Crystal	Symmetry	Case	expt.	Theory	Average volume per atom [Å³/atom]
HfZr2	P-6m2	-	-	vdW-DF3-opt1	22
Au2YSi2	#139	-	-	DFT (PBEsol)	18
Al2MoNi	Cmmm	-	-	hybrid DFT (HSE06)	13
YLaO3	#156	-1.5% biaxial strain in the (0001) plane	-	PET-OMat-S (machine-learned potential)	15
B3N2As	P3m1	at 4 GPa	-	DFT (r2SCAN)	8
MoYGe	#129	-	-	r2SCAN+rVV10	20
InAl3P4	Amm2	-	-	DFT (r2SCAN)	22
HgMnSr2O2Se2	#8	-	-	N12	22
ordered Mg0.2Cd0.4Zn0.4S	#44	-0.5% biaxial strain in the (001) plane	-	hybrid DFT (HSE06)	23
ScAuAg	I4mm	+1% uniaxial strain along [110]	-	HSE12s	19
Pb2Ge3C	#8	at 4 GPa	-	MACE-MPA-0 (machine-learned potential)	23
In4BAs3Sb2	R3m	-	-	DFT (PBEsol)	28
BCl3	#176	at 1 GPa	BCl3 (P63/m) at ambient pressure: volume = 26.21 Å³/atom (diffraction)	r2SCAN+D3(BJ)	23
ordered Cd0.75Zn0.25S0.75Te0.25	#6	-0.5% biaxial strain in the (010) plane	-	DFT (r2SCAN)	26
AlGaZnS2O2	#5	-1% biaxial strain in the (001) plane	-	DFT (r2SCAN)	16
CuPt	#129	-	-	DFT-LDA	13
ordered Na1.5Li0.5SrO2	#8	+2% biaxial strain in the (100) plane	-	DFT (r2SCAN)	15
Pb2ZnSe3	#164	-	-	HISS+SOC	25
ordered Cd0.25Hg0.25Zn0.5Se	#111	-	-	vdW-DF-cx	26
GaBNP	#156	-3.6% biaxial strain in the (0001) plane	-	LAK	11
ordered Cd0.5Hg0.25Zn0.25Se0.25S0.75	#25	-	-	DFT (PBEsol)	24
Be3HgS3Se	#160	+1% uniaxial strain along [11-20]	-	DFT (PBEsol)	17
PtTeBr2	#11	-	-	rVV10	29
In2BiSbTe6	#6	-3% biaxial strain in the (001) plane	-	rVV10	33